First-principles data

crystal, symmetry, system, expt., method, remark, result
C1 Ca3 Se1, Pm-3m, -, -, PBEsol, -, volume 23.4 Å³/atom
BaSrZrSnO6, F-43m, "+2% biaxial strain in the (001) plane, other dimensions held", -, LDA, -, mean distance to the nearest neighbour 2.226 Å; shortest distance from Sn to its first shell of neighbours 2.029 Å; longest distance from Sn to its first shell of neighbours 2.074 Å
rock-salt CsCl, Fm-3m, -, volume = 43.24 Å³/atom (diffraction), r2SCAN+D3(BJ), -, volume 41.9 Å³/atom
O5 Ta1 V1, I4mm, keeping the TaNbO5 lattice, -, B3LYP, -, theoretical smallest direct gap 1.524 eV
Mg1 Se2 Zn1, P6_3mc, -, -, PBEsol, -, mean electron mass 0.12 m_e
Pt2AgZn, P4/mmm, -, -, PBE, without LO-TO splitting, top optical phonon 206 cm-1
WMoS4, P-6m2, -1% biaxial strain in the (0001) plane, "unstrained WMoS4 (alloy, P63/mmc): band gap = 1.4 eV (photoluminescence at ambient conditions)", GFN1-xTB (tight binding), doubtful: it relaxed to a cell whose proportions differ from the given one's by over 8%, theoretical band gap 1.14 eV
C8 Si7 Sn1, Pm, under +2.25% shear between [010] and [001], -, PBEsol, -, theoretical band gap 1.38 eV
Mg3 S1 Se5 Zn3, Cm, (001) in-plane biaxial strain of +2.25%, -, PBE, -, "hole mass (harmonic mean over directions) 0.387 m_e; energy relative to the unstrained cell 7.147 meV/atom; mean in-plane stress, positive in tension 2.076 GPa"
Hf1 O4 Si1, C2, keeping the TiSiO4 lattice, -, HSE03, -, theoretical smallest direct gap 6.095 eV
γ-In2S3, P-3m1, -, "In2S3 (γ, P-3m1): optical gap = 1.88 eV (300 K, As-doped, absorption)", PBE0, -, theoretical band gap 2.01 eV
fluorite TiO2, Fm-3m, -, "TiO2 (anatase, I41/amd): smallest direct gap = 3.98 eV (experiment quoted from earlier work)", HSEsol, -, theoretical smallest direct gap 3.220 eV
In6TeSSe4, -, "sheet, +3.2% uniaxial strain in its plane, at right angles to a shortest lattice vector", -, HSE06@PBE, doubtful, electron affinity 4.26 eV
Al1 In1 N2, P3m1, "uniaxial [0001] strain of -4.5%, laterally clamped", -, PBEsol, -, "energy relative to the unstrained cell 28.22 meV/atom; uniaxial stress, positive in tension -15.53 GPa"
Na4 O4 Sn1, P-1, +1% uniaxial deformation along [001], "unstrained Na4 O4 Sn1 (P-1): volume = 15.05 Å³/atom (293 K, diffraction)", PET-MAD-S 1.6+D3(BJ) (machine-learned potential), -, volume 14.6 Å³/atom
Ge1 Sn1, P3m1, (0001) in-plane biaxial strain of -1%, -, HSE03, -, theoretical band gap 0.00 eV